Compound; Space group; Theory; Volume [Å³/atom]; experimental value
monoclinic CePd₂Sn₂; P2₁/m; DFT-r2SCAN; 22.5; -
monoclinic Fe₂Al₉; P2₁/c; DFT-r2SCAN; 15.0; -
rhombohedral Sr₆FeRh₃O₁₂; R32; r²SCAN+U; 13.3; -
hexagonal ZrTa₂B₆; P6/mmm; DFT-r2SCAN; 9.5; -
rhombohedral Cd₃Ga₂Se₆; R3; DFT-r2SCAN; 27.8; -
CsCl-type CaTl; Pm-3m; DFT-r2SCAN; 28.6; volume 28.47 Å³/atom (diffraction)
chalcopyrite-type LiPN₂; -; DFT-HSE06; 9.2; volume 9.31 Å³/atom (diffraction)
marcasite-type RuP₂; -; HSEsol; 14.0; volume 14.42 Å³/atom (diffraction)
tetragonal Tl₂HgGeTe₄; I-42m; r²SCAN+rVV10; 31.6; volume 30.85 Å³/atom (175 K, diffraction)
NaYO2; C2/c; DFT-r2SCAN; 13.6; volume 13.62 Å³/atom (diffraction)
monoclinic ordered AgIn₀.₅Ga₀.₅TeSe; C2; DFT-r2SCAN; 29.3; -
monoclinic Ga₂Se₅; C2/m; vdW-DF3-opt2; 24.6; -